Simulation summary

Sr4Zn (space group I4/m) by HSEsol → volume 43.9 Å³ per atom
majindeite (Mo$_{3}$Mg$_{2}$O$_{8}$) by DFT (PBEsol) (remark: doubtful: the cells may differ in a second way, such as a distortion that only some of them made, so their differences needn't come from the stated change) → volume 11.4 Å³ per atom; vs measured: volume = 10.93 Å³/atom (293 K, diffraction)
Ag$_{2}$MgSiS$_{4}$ (space group I-42m) by DFT (PBEsol) → volume 21.1 Å³ per atom
FeGa$_{2}$AsS$_{3}$ (space group Cm) by DFT (PBEsol) (remark: not the ground state) → volume 21.7 Å³ per atom
AuIrMoV (space group Pmmm) by DFT (r2SCAN) → volume 14.8 Å³ per atom
Sn6SiC (space group P3m1), +0.75% biaxial strain in the (0001) plane by DFT (r2SCAN) → volume 28.6 Å³ per atom
PbRbSbCl$_{6}$ (space group P312), at 1.5 GPa by DFT (PBEsol) → volume 31.4 Å³ per atom
AgCuSe$_{4}$O$_{10}$ (space group P-1) by HSE06+D3(BJ) → volume 14.4 Å³ per atom
HfTi$_{2}$C (space group P6$_{3}$/mmc) by hybrid DFT (HSE06) → volume 15.3 Å³ per atom
NiYSi$_{2}$ (space group R-3m) by DFT (PBEsol) → volume 16.1 Å³ per atom
ReSi (space group P213) by DFT (PBEsol) → volume 13.5 Å³ per atom; vs measured: volume = 13.61 Å³/atom (diffraction)
VNb$_{2}$Ti (space group F-43m) by hybrid DFT (HSE06) → volume 16.4 Å³ per atom
Si$_{2}$SnGe (space group Cc) by HSEsol → volume 23.4 Å³ per atom
AgIBr$_{6}$ (space group Fm-3m) by SevenNet-0 (machine-learned potential) → volume 41.7 Å³ per atom
Au$_{2}$Ti (space group I4/mmm), +2.4% uniaxial strain along [100] by DFT (PBEsol) → volume 16.4 Å³ per atom; vs measured: unstrained Au2Ti (I4/mmm): volume = 16.74 Å³/atom (diffraction)
Cs4Au2SbP (space group Amm2) by DFT-LDA → volume 34.7 Å³ per atom
CdPb$_{2}$SeS$_{2}$ (space group C2/c) by DFT (r2SCAN) → volume 25.5 Å³ per atom
PbSi7C8 (space group F-43m) by DFT-LDA → volume 11.0 Å³ per atom
MgTi2B6 (space group P6/mmm) by PET-MAD-S 1.6 (machine-learned potential) → volume 8.7 Å³ per atom
NaLiAg2HfS4 (space group P-42m), +1% biaxial strain in the (001) plane by SCAN → volume 24.5 Å³ per atom
SnNbS$_{2}$Se$_{2}$ (space group P-1) by HSE06+D3(BJ) → volume 21.7 Å³ per atom
D019 Mg$_{3}$Y (space group P6$_{3}$/mmc) by revTPSS → volume 24.7 Å³ per atom
Sc$_{2}$SiSe (space group R-3m) by r2SCAN+D3(BJ)-ATM → volume 20.3 Å³ per atom
InHg$_{2}$CsSe$_{4}$ (space group I222) by DFT-LDA → volume 30.5 Å³ per atom
SrCa3Pt4Ga2 (space group C2) by DFT (PBEsol) → volume 21.3 Å³ per atom
Sn$_{3}$PdLa$_{2}$ (space group Cm) by DFT (PBEsol) → volume 25.7 Å³ per atom
Y2CuGa (space group Fm-3m) by DFT (r2SCAN) → volume 22.0 Å³ per atom
Cu$_{3}$Rh$_{2}$ (space group R-3m), +0.5% biaxial strain in the (0001) plane by SG4 → volume 12.5 Å³ per atom
KB$_{2}$TaO$_{6}$ (space group R-3) by DFT (r2SCAN) → volume 12.5 Å³ per atom
Ga$_{3}$AlSe$_{2}$S$_{2}$ (space group Pm) by SCAN+rVV10 → volume 23.2 Å³ per atom
RuMo (space group Pmma) by PET-OMAD-S (machine-learned potential) → volume 14.3 Å³ per atom
Li$_{2}$ClBr (space group P-4m2), at 2 GPa by BLYP+D3 → volume 20.5 Å³ per atom